Computed values

* As2In4NP (space group No. 160), uniaxial [0001] strain of -1.5%: PBE lattice constant a 4.152 Å, unit-cell parameter c 40.28 Å, mass per unit volume 5.418 g cm⁻³, mean nearest-neighbor separation 2.463 Å, shortest center-to-vertex distance in the N coordination polyhedron 2.173 Å, longest N–neighbour distance in the first coordination sphere 2.449 Å
* NaCl-type InTe, 1 GPa: PBE lattice constant a 6.237 Å, mass per unit volume 6.636 g cm⁻³, mean nearest-neighbor separation 3.119 Å, shortest center-to-vertex distance in the In coordination polyhedron 3.119 Å, longest In–neighbour distance in the first coordination sphere 3.119 Å, ΔV/V_0 -2.354 %; vs experimental value: InTe (Fm-3m) at ambient pressure: a = 6.177 Å (298 K); InTe (tetragonal, I4/mcm) at ambient pressure: density 6.29 g/cm³
* argutite (GeO2): LDA lattice constant a 4.384 Å, unit-cell parameter c 2.872 Å, mass per unit volume 6.296 g cm⁻³, mean nearest-neighbor separation 1.874 Å, shortest center-to-vertex distance in the O coordination polyhedron 1.874 Å, longest O–neighbour distance in the first coordination sphere 1.895 Å; vs experimental value: a = 4.39, c = 2.86 Å (rutile), density 6.24 g/cm³ (tetragonal)
* As4Pd3PtSr2 (space group No. 8), biaxially strained by -2.4% in the (001) plane: PBE lattice constant a 10.90 Å, unit-cell parameter b 4.368 Å, unit-cell parameter c 9.213 Å, mass per unit volume 8.135 g cm⁻³, mean nearest-neighbor separation 2.654 Å, shortest center-to-vertex distance in the Pt coordination polyhedron 2.491 Å
* Al2CoCu (space group No. 123): PBE lattice constant a 2.884 Å, unit-cell parameter c 6.008 Å, mass per unit volume 5.861 g cm⁻³, mean nearest-neighbor separation 2.505 Å, shortest center-to-vertex distance in the Al coordination polyhedron 2.475 Å, longest Al–neighbour distance in the first coordination sphere 3.205 Å
* WMoSe4 (space group P-3m1), -1.5% uniaxial strain along [11-20]: PBE+D3(BJ) lattice constant a 3.274 Å, unit-cell parameter c 25.58 Å, mass per unit volume 8.408 g cm⁻³, mean nearest-neighbor separation 2.525 Å, shortest center-to-vertex distance in the W coordination polyhedron 2.529 Å, longest W–neighbour distance in the first coordination sphere 2.540 Å
* Bi2Ga2O9V2 (space group No. 55): PBE+U lattice constant a 8.199 Å, unit-cell parameter b 8.520 Å, unit-cell parameter c 6.057 Å
* PtSe6Sn2 (space group No. 164), uniaxial [11-20] strain of -2.4%: PBE+D3(BJ) lattice constant a 3.812 Å, unit-cell parameter c 16.91 Å, mass per unit volume 7.181 g cm⁻³, mean nearest-neighbor separation 2.646 Å, shortest center-to-vertex distance in the Sn coordination polyhedron 2.706 Å, longest Sn–neighbour distance in the first coordination sphere 2.732 Å
* Mg2PCl (space group R3m): PBEsol lattice constant a 4.235 Å, unit-cell parameter c 19.16 Å, mass per unit volume 1.925 g cm⁻³, mean nearest-neighbor separation 2.460 Å
* B2NP (space group No. 160), biaxially strained by +1.5% in the (0001) plane: PBE lattice constant a 2.958 Å, unit-cell parameter c 14.42 Å, mass per unit volume 3.037 g cm⁻³, mean nearest-neighbor separation 1.705 Å, shortest center-to-vertex distance in the P coordination polyhedron 1.871 Å, longest P–neighbour distance in the first coordination sphere 1.960 Å
* GePt2SiTi2 (space group No. 115), biaxially strained by -0.75% in the (001) plane: PBEsol lattice constant a 4.124 Å, unit-cell parameter c 5.938 Å, mass per unit volume 9.645 g cm⁻³, mean nearest-neighbor separation 2.533 Å, shortest center-to-vertex distance in the Pt coordination polyhedron 2.517 Å, longest Pt–neighbour distance in the first coordination sphere 2.566 Å
* GdO3Y (space group No. 156): PBEsol lattice constant a 3.672 Å, unit-cell parameter c 5.809 Å, mass per unit volume 7.203 g cm⁻³, mean nearest-neighbor separation 2.278 Å, shortest center-to-vertex distance in the Gd coordination polyhedron 2.218 Å, longest Gd–neighbour distance in the first coordination sphere 2.560 Å
* AgCuO (space group No. 63): PBEsol lattice constant a 4.629 Å, unit-cell parameter b 5.866 Å, unit-cell parameter c 5.852 Å, mass per unit volume 7.833 g cm⁻³, mean nearest-neighbor separation 2.008 Å, shortest center-to-vertex distance in the O coordination polyhedron 1.824 Å
* O7P2V (space group No. 14), biaxially strained by -0.8% in the (001) plane: PBEsol lattice constant a 8.604 Å, unit-cell parameter b 5.093 Å, unit-cell parameter c 13.13 Å, mass per unit volume 2.897 g cm⁻³, mean nearest-neighbor separation 1.562 Å, shortest center-to-vertex distance in the O coordination polyhedron 1.510 Å
* IrNb2O8Ru (space group No. 65), uniaxial [010] strain of -1.5%: PBE lattice constant a 6.577 Å, unit-cell parameter b 6.573 Å, unit-cell parameter c 6.304 Å, mass per unit volume 7.398 g cm⁻³, mean nearest-neighbor separation 2.010 Å, shortest center-to-vertex distance in the O coordination polyhedron 2.005 Å
* Li2MnO4Sn (space group No. 74): PBE+U lattice constant a 6.179 Å, unit-cell parameter b 6.245 Å, unit-cell parameter c 8.968 Å